We ran PBEsol on selenium on the zinc site (Se_Zn) in ilmenite-type ZnSiO3 (sublattice concentration 1/8) and found that its computed widest gap in the density of states around E_F is 1.873 eV and its computed energy gap between occupied and unoccupied states is 1.873 eV.
We ran HISS on tellurium on the zinc site (Te_Zn) in orthorhombic perovskite ZnGeO3 (sublattice concentration 1/8) and found that its computed widest gap in the density of states around E_F is 3.473 eV and its computed energy gap between occupied and unoccupied states is 3.473 eV.
When ScBi3O6 in P21/c is calculated with HSE06, the computed widest gap in the density of states around E_F is 3.357 eV and the computed energy gap between occupied and unoccupied states is 3.357 eV.
When lead on the sodium site (Pb_Na) in trigonal GaBaNaF6 in P312, #149 (sublattice concentration 1/6) is calculated with HSEsol, the computed widest gap in the density of states around E_F is 4.857 eV, the computed energy gap between occupied and unoccupied states is 1.680 eV, the net spin magnetisation per cell is 1 Bohr magnetons and the max. atomic spin moment m_s is 0.205 Bohr magnetons.
When sodium on the rubidium site (Na_Rb) in orthorhombic MnRb2Se2 in Ibam, #72 (sublattice concentration 1/12) is calculated with HSE06 (remark: not the ground state), the computed widest gap in the density of states around E_F is 2.422 eV, the computed energy gap between occupied and unoccupied states is 2.422 eV, the net spin magnetisation per cell is 30 Bohr magnetons and the max. atomic spin moment m_s is 4.543 Bohr magnetons.
When platinum on the zirconium site (Pt_Zr) in monoclinic ZrSe3 in P21/m, #11 (dopant: Pt, 12.5%) is calculated with DD-RSH-CAM, the computed widest gap in the density of states around E_F is 1.040 eV and the computed energy gap between occupied and unoccupied states is 1.040 eV. Measurements on undoped ZrSe3 (ZrSe3 type, P21/m) find an optical gap of 1.25 eV.
When a neutral aluminum vacancy (V_Al) (site 2 of 2) in orthorhombic ordered In0.25Al0.75N in Amm2, #38 (32-atom host supercell) is calculated with LDA, the computed widest gap in the density of states around E_F is 1.185 eV and the computed energy gap between occupied and unoccupied states is 0.000 eV.
When monoclinic SnSi11 in Pm, #6 is calculated with HSE06, the computed widest gap in the density of states around E_F is 0.842 eV and the computed energy gap between occupied and unoccupied states is 0.842 eV.
We ran r2SCAN on calcium on the yttrium site (Ca_Y) in orthorhombic ZnYCsTe3 in Cmcm, #63 (sublattice concentration 1/6) and found that its computed widest gap in the density of states around E_F is 1.803 eV and its computed energy gap between occupied and unoccupied states is 0.000 eV.
We ran HSE06 on tin on the antimony site (Sn_Sb) in tetragonal Na2FrSbS4 in I-42m, #121 (sublattice concentration 1/4) and found that its computed widest gap in the density of states around E_F is 2.904 eV, its computed energy gap between occupied and unoccupied states is 0.000 eV, its net spin magnetisation per cell is 1 Bohr magnetons and its max. atomic spin moment m_s is 0.150 Bohr magnetons.
When a neutral cesium self-interstitial (Cs_i) in tetragonal MnCs3I5 in I4/mcm, #140 (36-atom host supercell) is calculated with HSE06, the computed widest gap in the density of states around E_F is 3.786 eV, the computed energy gap between occupied and unoccupied states is 0.190 eV, the net spin magnetisation per cell is 19 Bohr magnetons and the max. atomic spin moment m_s is 4.573 Bohr magnetons.
When a neutral copper vacancy (V_Cu) in trigonal ordered Sr0.5Ca0.5CuAs in P-3m1, #164 (24-atom host supercell) is calculated with HSE06, the computed widest gap in the density of states around E_F is 0.480 eV and the computed energy gap between occupied and unoccupied states is 0.000 eV.
We ran GW (G₀W₀@HSE06) on orthorhombic TeO2 in P212121, #19 and found that its computed widest gap in the density of states around E_F is 4.887 eV and its computed energy gap between occupied and unoccupied states is 4.887 eV. In the lab, TeO2 (P41212) shows an optical gap of 3.69 eV (from a Tauc plot for an indirect gap, at room temperature, by diffuse reflectance, on a powder).
We ran HSE06 on a neutral Y-on-In antisite (site 3 of 3) in Y3Sc2In3N8 in Cm (32-atom cell) and found that its computed widest gap in the density of states around E_F is 2.006 eV and its computed energy gap between occupied and unoccupied states is 2.006 eV.
When zirconium on the tin site (Zr_Sn) in chalcopyrite SnCdAs2 (dopant: Zr, 12.5%) is calculated with LAK, the computed widest gap in the density of states around E_F is 0.707 eV and the computed energy gap between occupied and unoccupied states is 0.707 eV. As measured, undoped SnCdAs2 (I-42d) has a band gap of 0.26 eV.
We ran PBEsol on cesium on the barium site (Cs_Ba) in cubic BaF2 (sublattice concentration 1/8) and found that its computed widest gap in the density of states around E_F is 6.718 eV and its computed energy gap between occupied and unoccupied states is 0.000 eV. In the lab, undoped BaF2 (Fm-3m) shows a band gap of 10.6 eV.
We ran HSE06 on a neutral phosphorus self-interstitial (P_i) in monoclinic In5N2P3 in Cm, #8 (30-atom host supercell) and found that its computed widest gap in the density of states around E_F is 0.410 eV and its computed energy gap between occupied and unoccupied states is 0.000 eV.
When neutral arsenic on the indium site (As_In) (next to 3 As and 1 P) in orthorhombic Ga2In5P2As5 in Imm2, #44 (28-atom host supercell) is calculated with TASK, the computed widest gap in the density of states around E_F is 0.618 eV and the computed energy gap between occupied and unoccupied states is 0.618 eV.
When cadmium on the silver site (Cd_Ag) in rhombohedral AgNCO in R-3, #148 (dopant: Cd, 8.33%) is calculated with B3LYP (remark: doubtful: the cell isn't fully relaxed), the computed widest gap in the density of states around E_F is 1.623 eV, the computed energy gap between occupied and unoccupied states is 1.389 eV, the net spin magnetisation per cell is 1 Bohr magnetons and the max. atomic spin moment m_s is 0.236 Bohr magnetons.
When gallium on the tin site (Ga_Sn) in triclinic SnCdPSb in P1, #1 (sublattice concentration 1/10) is calculated with TASK, the computed widest gap in the density of states around E_F is 0.688 eV and the computed energy gap between occupied and unoccupied states is 0.000 eV.
When neutral gallium on the antimony site (Ga_Sb) (site 2 of 2) in orthorhombic Al3Ga3As4Sb2 in Pmm2, #25 (24-atom host supercell) is calculated with HSE12, the computed widest gap in the density of states around E_F is 0.376 eV, the computed energy gap between occupied and unoccupied states is 0.000 eV, the net spin magnetisation per cell is 0.000 Bohr magnetons and the max. atomic spin moment m_s is 0.000 Bohr magnetons.
We ran r2SCANh on As substituting for S (next to 1 Th) in Cs2BaThS4 in P2/m (12.5% As) (remark: doubtful) and found that its computed widest gap in the density of states around E_F is 1.145 eV.
When tetragonal GaAuSe2 in P42/m, #84 is calculated with HSE06, the computed widest gap in the density of states around E_F is 3.091 eV and the computed energy gap between occupied and unoccupied states is 3.091 eV.
When neutral germanium on the carbon site (Ge_C) (site 1 of 3) in monoclinic GeSi2C3 in Cm, #8 (54-atom host supercell) is calculated with HSE06, the computed widest gap in the density of states around E_F is 0.988 eV and the computed energy gap between occupied and unoccupied states is 0.988 eV.